DFT-PBEsol gives neutral interstitial hydrogen (Hᵢ) in willemite-II Si₃N₄ (28-atom cell) a theoretical maximum gap around the Fermi energy of 3.860 eV and a theoretical HOMO-LUMO gap of 0.000 eV. When undoped Si3N4 (amorphous) is measured, the band gap is 5.0 eV (approximate value). HSEsol+SOC predicts that mercury on the cadmium site (Hg_Cd) (site 2 of 3) in KLiCd₃O₄ in Cm, No. 8 (6.67% Hg) has a theoretical maximum gap around the Fermi energy of 1.947 eV and a theoretical HOMO-LUMO gap of 1.947 eV. M06 gives cadmium on the zinc site (Cd_Zn) (site 3 of 6) in ordered ZnS₀.₁₂₅Se₀.₈₇₅ in P1, No. 1 (1 in 24) a theoretical maximum gap around the Fermi energy of 3.050 eV and a theoretical HOMO-LUMO gap of 3.050 eV. GW (G0W0@r2SCAN) predicts that Mg₂Pb₅S₇ in C2/m, No. 12 has a theoretical maximum gap around the Fermi energy of 0.561 eV and a theoretical HOMO-LUMO gap of 0.561 eV. hybrid DFT (HSE06) predicts that a neutral magnesium monovacancy (V_Mg) in MgSe₂ in R-3m, No. 166 (24-atom cell) (remark: doubtful: the cell's symmetry or starting geometry may have kept it from a lower structure) has a theoretical maximum gap around the Fermi energy of 0.657 eV and a theoretical HOMO-LUMO gap of 0.000 eV. DFT-PBEsol gives tellurium on the titanium site (Te_Ti) in geikielite (MgTiO₃) (1 in 8) a theoretical maximum gap around the Fermi energy of 1.842 eV and a theoretical HOMO-LUMO gap of 1.842 eV. When undoped MgTiO3 (R-3) is measured, the band gap is 3.7 eV (298 K). GW (G0W0@PBE) predicts that Cs₂Hg₃Se₄ in C2/m, No. 12 has a theoretical maximum gap around the Fermi energy of 1.946 eV and a theoretical HOMO-LUMO gap of 1.946 eV. When Cs2Hg3Se4 (Ibam) is measured, the band gap is 2.6 eV. r2SCAN+D3(BJ) predicts that a neutral oxygen monovacancy (V_O) in anatase-type TaNO (30-atom cell) has a theoretical maximum gap around the Fermi energy of 1.696 eV and a theoretical HOMO-LUMO gap of 0.244 eV. Experimentally, undoped TaNO (P21/c) has a band gap of 2.5 eV (approximate value). hybrid DFT (HSE06) gives Sn substituting for Ti (site 2 of 2) in La4Ti3O12 in R-3 (1 in 6) a theoretical maximum gap around the Fermi energy of 4.684 eV and a theoretical HOMO-LUMO gap of 4.684 eV. In the lab, undoped La4Ti3O12 (R-3) shows a band gap of 3.9 eV (powder, diffuse reflectance). DFT-PBEsol predicts that a two-dimensional (2D) nanosheet of InTe has a theoretical maximum gap around the Fermi energy of 1.503 eV and a theoretical HOMO-LUMO gap of 1.503 eV. DD-RSH-CAM+SOC gives Se substituting for O in scheelite-type BaWO4 in I41/a (12.5% Se) a theoretical maximum gap around the Fermi energy of 5.614 eV and a theoretical HOMO-LUMO gap of 5.614 eV. DFT (LDA) predicts that a neutral O interstitial in AgHS in C2/m (24-atom cell) has a theoretical maximum gap around the Fermi energy of 0.494 eV and a theoretical HOMO-LUMO gap of 0.494 eV. hybrid DFT (HSE06) gives Ba2FeGe2O7 in P-421m (remark: doubtful) a theoretical maximum gap around the Fermi energy of 2.281 eV. DFT (LDA) gives lead on the magnesium site (Pb_Mg) in Mg₂GeO₄ in Fd-3m, No. 227 (1 in 16) a theoretical maximum gap around the Fermi energy of 1.821 eV and a theoretical HOMO-LUMO gap of 1.821 eV. Measurements on Mg2GeO4 (spinel, Fd-3m) find an optical gap of 5.1 eV (film, spectroscopic ellipsometry). MGGAC gives cubic BaZrO3 in Pm-3m a theoretical maximum gap around the Fermi energy of 3.920 eV and a theoretical HOMO-LUMO gap of 3.920 eV. As measured, it has a band gap of 5.3 eV (cubic perovskite). hybrid DFT (HSE06) gives Mg₇NiO₈ in P4/mmm, No. 123 a theoretical maximum gap around the Fermi energy of 3.546 eV, a theoretical HOMO-LUMO gap of 3.546 eV and a largest on-site spin moment of 1.730 μ_B. LC-ωPBE predicts that antimony on the cadmium site (Sb_Cd) (site 3 of 3) in ordered CdS₀.₂₅Te₀.₇₅ in Pmn2₁, No. 31 (1 in 16) (remark: doubtful) has a theoretical maximum gap around the Fermi energy of 5.542 eV. DFT (r2SCAN) predicts that a neutral chlorine monovacancy (V_Cl) (2-fold site) in KAgCl₃ in C2/c, No. 15 (30-atom cell) (remark: doubtful) has a theoretical maximum gap around the Fermi energy of 3.000 eV. hybrid DFT (HSE06) gives a neutral lithium monovacancy (V_Li) (site 1 of 2) in Li₂TlAlSe₄ in I-4, No. 82 (32-atom cell) a theoretical maximum gap around the Fermi energy of 1.862 eV, a theoretical HOMO-LUMO gap of 0.000 eV, a total magnetic moment per cell of 1 μ_B and a largest on-site spin moment of 0.157 μ_B. HLE17 predicts that a neutral native oxygen interstitial (Oᵢ) in Ba₂SrV₂O₈ in R-3m, No. 166 (26-atom cell) has a theoretical maximum gap around the Fermi energy of 1.712 eV and a theoretical HOMO-LUMO gap of 1.323 eV. DFT (r2SCAN) gives zinc on the aluminum site (Zn_Al) (site 1 of 4) in GaAl₂AsSb₂ in P3m1, No. 156 (1 in 16) a theoretical maximum gap around the Fermi energy of 0.289 eV and a theoretical HOMO-LUMO gap of 0.000 eV. TM gives Ti substituting for Sb in KSbO3 in Fd-3m (1 in 8) a theoretical maximum gap around the Fermi energy of 1.836 eV and a theoretical HOMO-LUMO gap of 0.000 eV. DFT-PBEsol predicts that Sn substituting for Ga (site 1 of 2) in Ga3Al4As7 in I-4m2 (1 in 6) has a theoretical maximum gap around the Fermi energy of 0.871 eV and a theoretical HOMO-LUMO gap of 0.000 eV. SOGGA predicts that titanium on the niobium site (Ti_Nb) in LiNbO₂ in R3m, No. 160 (1 in 13) has a theoretical maximum gap around the Fermi energy of 1.592 eV and a theoretical HOMO-LUMO gap of 0.000 eV. hybrid DFT (HSE06) gives bromine on the chlorine site (Br_Cl) (site 1 of 2) in CaHCl₂ in P-1, No. 2 (1 in 20) a theoretical maximum gap around the Fermi energy of 7.108 eV and a theoretical HOMO-LUMO gap of 7.108 eV. hybrid DFT (HSE06) predicts that CdZn₂S₃ in Cm, No. 8 has a theoretical maximum gap around the Fermi energy of 2.762 eV and a theoretical HOMO-LUMO gap of 2.762 eV. DFT (LDA) gives orthorhombic MnGeN₂ a theoretical maximum gap around the Fermi energy of 1.104 eV and a theoretical HOMO-LUMO gap of 1.104 eV. As measured, it has a band gap of 2.5 eV (powder, diffuse reflectance). DD-r2SCANH gives LaZnF₅ in C2/c, No. 15 a theoretical maximum gap around the Fermi energy of 10.90 eV and a theoretical HOMO-LUMO gap of 10.90 eV. hybrid DFT (HSE06) gives a neutral potassium monovacancy (V_K) in KMnCl₃ in P2₁/m, No. 11 (30-atom cell) (remark: not the ground state) a theoretical maximum gap around the Fermi energy of 3.616 eV, a theoretical HOMO-LUMO gap of 0.255 eV, a total magnetic moment per cell of 29 μ_B and a largest on-site spin moment of 4.477 μ_B. DFT (r2SCAN) gives germanium on the arsenic site (Ge_As) (next to 2 Al and 2 Ga) in Ga₂AlAs₃ in I-4m2, No. 119 (under -1.2% of biaxial strain in the (001) plane, 6.67% Ge) a theoretical maximum gap around the Fermi energy of 1.293 eV and a theoretical HOMO-LUMO gap of 0.000 eV. DFT (r2SCAN) gives chromium on the indium site (Cr_In) in cubic InN (1 in 16) (remark: doubtful: the moment doesn't fit the electron count, so bands are partly filled on this k-mesh) a theoretical maximum gap around the Fermi energy of 0.272 eV and a theoretical HOMO-LUMO gap of 0.000 eV. Experiment gives undoped InN (zincblende, F-43m) a band gap of 0.61 eV (direct). PBEsol+U gives a neutral fluorine monovacancy (V_F) (next to 1 Ni and 1 Y) in Y₂NiF₈ in C2/m, No. 12 (33-atom cell) (remark: doubtful) a theoretical maximum gap around the Fermi energy of 1.301 eV.